formula & space group & system & method & remark & calculated band gap [eV] & experiment \\
\hline
zinc-blende cadmium(II) telluride & - & under biaxial strain of +1% in the (111) plane & r2SCAN & - & 1.06 & unstrained CdTe (F-43m): band gap = 1.45 eV (298 K) \\
Hf$_4$GaAlN$_2$ & P$\bar{6}$m2 & in the Ti$_4$GaAlN$_2$ lattice & HSE06 & - & 0.00 & - \\
MoAu6Al & P4/mmm & - & r2SCAN+rVV10 & not the ground state & 0.00 & - \\
WNb5 & C2/m & on the lattice of WMo5 & HSE12s & - & 0.00 & - \\
Al$_3$BSb$_2$As$_2$ & Amm2 & - & PBEsol & - & 0.00 & - \\
SrZrAu$_2$ & P4/mmm & in the SrZrPt$_2$ lattice & HSE06 & - & 0.00 & - \\
InGaB$_2$P$_3$Sb & Cm & - & HSEsol & - & 0.00 & - \\
ordered Sc$_{0.5}$Ga$_{0.5}$N & P2/m & under biaxial strain of +2.4% in the (100) plane & RS-DDH & - & 2.14 & - \\
AgAlSe2 & P63/mmc & - & PBEsol & - & 0.88 & AgAlSe2 (I-42d): band gap = 2.55 eV \\
TaRuN & P4/nmm & - & PBEsol+DMFT & - & 0.00 & - \\
IO$_2$F (iodine dioxide fluoride) & Cc & under biaxial strain of +1% in the (010) plane & PBEsol+D3(BJ) & doubtful: this method may have relaxed the cell to another structure than the given one & 1.96 & - \\
SrRh$_2$B$_2$N & I4/mmm & under 5 GPa pressure & mBEEF & - & 0.00 & - \\
Be$_2$CdHgSe$_4$ & I$\bar{4}$ & - & GLLB-SC & - & 2.34 & - \\
Mg$_2$AuGaSe$_4$ & I$\bar{4}$2m & under 2 GPa pressure & HSE06 & - & 1.98 & - \\
ScTaN$_2$ & R3m & - & sX-LDA & doubtful & 0.23 & - \\
Mg$_2$GeO$_4$ (magnesium orthogermanate) & Imma & - & HSE06 & - & 4.94 & Mg2GeO4 (spinel, Fd-3m): optical gap = 5.1 eV (film, spectroscopic ellipsometry) \\
MgZn$_2$S$_3$ & Pmn2$_1$ & - & DD-PBE0 & - & 3.93 & - \\
Ga$_2$AlN$_3$ & P3m1 & ε_[0001] = -1.5%, uniaxial & HSE06 & - & 3.75 & Ga2AlN3 (alloy, P63mc): band gap = 4.09 eV (film, photoluminescence peak) \\
CsBrF2 & Pnnm & at 6 GPa & SCAN+rVV10 & - & 3.68 & - \\
ordered In$_{0.25}$Ga$_{0.75}$As & Pmm2 & - & r2SCAN+SOC & - & 0.48 & In0.25Ga0.75As (alloy, F-43m): band gap = 1.18 eV (film, strained on GaAs, optical measurement) \\
BeZn$_3$Se$_2$Te$_2$ & Pmm2 & under 3 GPa pressure & HSE06 & - & 2.51 & - \\
ZrSn$_2$Te$_6$ & C2/m & - & HISS & - & 0.00 & - \\
ScHfCu$_2$ & I4/mmm & - & r2SCAN & - & 0.00 & - \\
Ti$_3$Fe$_2$In & P4/mmm & - & HSE06 & - & 0.00 & - \\